Calculated properties

Formula & Space group & System & Method & Remark & Result & observed \\
\hline
ScTaO4 & #65 & uniaxial strain ε = +1% along [010] & rSCAN & - & E(ε) − E(0) 0.897 meV/atom; uniaxial stress σ (positive in tension) 2.870 GPa & - \\
Ni5Pt3 & #119 & - & r²SCAN & - & formation energy -0.10 eV atom⁻¹ & - \\
C8H4Cr2Te8P2 & #64 & - & HSE & doubtful: it includes the strain energy of another functional's geometry & formation energy 0.57 eV atom⁻¹ & - \\
CrPt5P & P4/mmm & spins alternating (110) planes & DFT-LDA & - & net magnetization 0.00 Bohr magnetons per atom & - \\
GeSb2Te4 & #160 & under uniaxial strain of +2.4% in the [11-20] direction, other dimensions fixed & r²SCAN+rVV10 & - & theoretical electronic band gap 0.24 eV & - \\
Sc2TlInSe4 & #10 & - & SG4 & - & volume per atom 24.5 A^3/atom & - \\
Rh5Fe & P4/mmm & - & GGA-PBEsol & - & mass density 12.00 g/cm3; mean nearest-neighbour distance 2.619 Å; lattice parameter along the a axis 2.666 Å; c-axis length 11.11 Å; average Fe-site bond length (12 nearest neighbors) 2.603 Å & - \\
Ir2NiSn & #123 & - & GGA-PBEsol & - & DOS within ~0.2 eV of E_F 0.853 states/eV per atom; Fermi-surface average of v_F 3.192 10⁵ m/s & - \\
CuInSe2 & #65 & P2/m site ordering, fraction of unlike pairs = 67% & PET-OMat-S (machine-learned potential) & - & relative energy E_rel (reference: R-3m ordering) 16.43 meV/atom & - \\
As4Te3 & R-3m & on the lattice of As4Se3 & HSE12 & - & theoretical electronic band gap 0.00 eV & - \\
CsNa4LiBi2 & P3m1 & - & HSEsol & doubtful: the gap is so narrow that the bands may be crossed or inverted & theoretical min. direct gap 0.101 eV & - \\
TaWNb2S8 & P3m1 & - & HSE06+D3(BJ) & - & formation energy -1.19 eV atom⁻¹ & - \\
Ba2BiI & #166 & - & PET-OMAD-S (machine-learned potential) & - & B_0 19 GPa & - \\
C14H9I & #62 & at 6 GPa & rVV10 & - & volume per atom 9.1 A^3/atom & C14H9I (Pnma) at ambient pressure: volume 11.48 Å³/atom (293 K, diffraction) \\
FeIr3Ni2 & #65 & - & GGA-PBEsol & - & B_0 296 GPa & - \\
AgNi4Sn & #216 & - & GGA-PBEsol & without LO-TO splitting & highest-frequency Γ mode without LO–TO splitting 359 cm^-1 & - \\
Pb7STe6 & #166 & at 8 GPa & GFN1-xTB (tight binding) & - & volume per atom 27.0 A^3/atom & - \\
Ti2Cr2C3N & #166 & - & MACE-MPA-0 (machine-learned potential) & - & B_0 269 GPa & - \\
MgMoN2 & #194 & uniaxial strain ε = +1% along [11-20] & DFT-LDA & - & hole eff. mass (directional harmonic avg.) 0.390 m_e; E(ε) − E(0) 1.455 meV/atom; uniaxial stress σ (positive in tension) 5.194 GPa & - \\
BiPTe & #62 & - & WC & - & theoretical electronic band gap 0.00 eV & - \\
Cu5Al4 & #139 & - & GGA-PBEsol & - & volume per atom 13.0 A^3/atom & - \\
LiZrRhSn & #216 & - & GGA-PBEsol & - & CBM effective mass 2.83 m_e & - \\
C12H8O4S4 & #20 & (001) biaxial strain, ε = -1.2% & sX-LDA & - & theoretical electronic band gap 1.93 eV & - \\
ZrSe3 & #63 & at 1 GPa & GFN1-xTB (tight binding) & - & DOS within ~0.2 eV of E_F 0.105 states/eV per atom & - \\